Calculated properties

| Crystal | Space group | System | Functional | Result | experiment |
|---|---|---|---|---|---|
| As2S3 | #11 | - | SOGGA | atomic volume 20.8 Å3/atom | As2S3 (P21/c): volume 23.38 Å³/atom (diffraction) |
| SrYFe2O5 | #123 | - | DFT-HSE06 | compression modulus 148 GPa | - |
| LiBa4Bi3O12 | #229 | on the lattice of LiBa4Ta3O12 | evGW@r²SCAN | computed E_g^dir 2.865 eV; median optical transition energy 10.10 eV | - |
| MnPtZn2 | #139 | at 3 GPa | HISS | density of electronic states g(E) within roughly 0.2 eV on either side of the Fermi level 0.240 states/eV per atom; spin polarization near E_F 10.47 %; maximum spin magnetic moment on a single atom 4.462 μB | - |
| BaB2PbO6 | #148 | - | B1WC | atomic volume 13.4 Å3/atom | - |
| LiBGeS4 | I-4 | - | vdW-DF-cx | computed band gap E_g 2.54 eV | - |
| GdCoGe3 | Pmn21 | - | PBEsol+SOC | density of electronic states g(E) within roughly 0.2 eV on either side of the Fermi level 0.389 states/eV per atom; maximum spin magnetic moment on a single atom 6.725 μB; highest atom-resolved orbital moment m_L in absolute value 0.052 μB; energy per atom referenced to the I4mm structure 48.14 meV per atom | - |
| HfS3 | #11 | +1% uniaxial strain along [010] | DFT-PBEsol | computed E_g^dir 1.080 eV | HfS3 (monoclinic ZrSe3-type, P21/m): smallest direct gap 2.3 eV (nanostructure, UV-vis-NIR absorption) |
| TiC | #194 | - | rSCAN | density of electronic states g(E) within roughly 0.2 eV on either side of the Fermi level 0.239 states/eV per atom; mean magnitude of the group velocity on the Fermi surface 4.502 10⁵ m/s | - |
| TaMoN2 | #164 | - | DFT-r2SCAN | atomic volume 10.4 Å3/atom | - |
| In2Sc3GaN6 | Pm | - | PET-OMAD-S (machine-learned potential) | G_VRH 106.7 GPa; E_VRH 269.2 GPa; Poisson's ratio (Hill) 0.261; polycrystalline longitudinal elastic wave velocity v_l 7.234 km/s; transverse elastic wave velocity in the polycrystal 4.112 km/s; Debye temperature from elastic constants 605.3 K | - |
| Ru2PtPdNi4 | #25 | - | DFT-r2SCAN | unit cell dimension a 3.682 angstrom; lattice parameter b 3.745 angstrom; cell length c 7.256 angstrom; crystal density 12.26 g cm⁻³; mean NN distance 2.536 angstrom; shortest Ni nearest-neighbour distance 2.483 angstrom | - |
| Heusler NbCo2Al | Fm-3m | -1% uniaxial strain along [001] | DFT (LDA) | net magnetic moment μ 0.43 μB per atom | unstrained NbCo2Al (L2_1, Fm-3m): saturation moment per atom 0.338 μB |
| ZrS2I2 | #2 | +1.5% biaxial strain in the (001) plane | rev-vdW-DF2 | atomic volume 31.0 Å3/atom | - |
| Ca2Ta2O7 | #4 | - | DFT-r2SCAN | crystal density 6.548 g cm⁻³; mean NN distance 1.988 angstrom; unit cell dimension a 7.678 angstrom; lattice parameter b 5.482 angstrom; cell length c 13.49 angstrom; interaxial angle β in the conventional cell 98.25 ° | - |
| BaPbTi2O6 | #38 | +0.8% uniaxial strain along [010] | BLYP | atomic volume 14.2 Å3/atom | - |